First-principles data

r2SCAN gives Ir2HfB2 (Cc, monoclinic) an average volume per atom of 12.0 A^3/atom.
r2SCAN gives Ca2RuPdH6 (Fm-3m) an average volume per atom of 9.9 A^3/atom.
r2SCAN+rVV10 predicts that CuAlTeSe (P2221) has an average volume per atom of 24.1 A^3/atom.
r2SCAN gives GaInAg2O4 (P-3m1, trigonal) an average volume per atom of 13.3 A^3/atom.
Experiment gives SnSb2Te4 (R-3m) a volume of 31.94 Å³/atom (diffraction). r2SCAN+rVV10 gives SnSb2Te4 (P63mc, hexagonal) an average volume per atom of 32.7 A^3/atom.
r2SCAN+D4 gives Hf2CBr2 (P-3m1, trigonal) an average volume per atom of 19.7 A^3/atom.
r2SCAN predicts that Zr4ScC3ON (R3m, rhombohedral) has an average volume per atom of 12.6 A^3/atom.
PBEsol predicts that HfTi3Nb4 (P-4m2) has an average volume per atom of 17.6 A^3/atom.
MS2 gives NbTiDyCaO4N2 (P21, monoclinic) an average volume per atom of 11.8 A^3/atom.
r2SCAN gives Al5Nb (P6322, hexagonal) an average volume per atom of 16.0 A^3/atom.
HSE06 predicts that GaAl3P4 (P3m1) has an average volume per atom of 20.5 A^3/atom.
r2SCAN predicts that Ga2Sc2Sr3BaO10 (P1, triclinic) has an average volume per atom of 14.5 A^3/atom.
r2SCAN gives SrGdTiVO6 (P21) an average volume per atom of 11.6 A^3/atom.
r2SCAN+rVV10 predicts that TiZr2S3Cl3 (Pmmn, orthorhombic) has an average volume per atom of 21.8 A^3/atom.
r2SCAN+rVV10 predicts that YTlS4 (I4/mcm, tetragonal) has an average volume per atom of 23.1 A^3/atom.
PBEsol predicts that AlTiHfN (P63mc, hexagonal) has an average volume per atom of 14.2 A^3/atom.